First-principles data

Q: What does PET-OMat-S (machine-learned potential) give for A15 V3Pt (Pm-3n)?
A: The average volume per atom is 13.9 Å³/atom.
In experiments on V3Pt (Pm-3n), the volume is 13.89 Å³/atom (diffraction).

Task: estimate the PET-MAD-S 1.6 (machine-learned potential) result for ZnMgSi2N4 (Pc) (sheared by +3.6% between the [010] and [001] axes).
Answer: E_strained − E_unstrained 4.899 meV/atom and shearing stress (τ) 4.184 GPa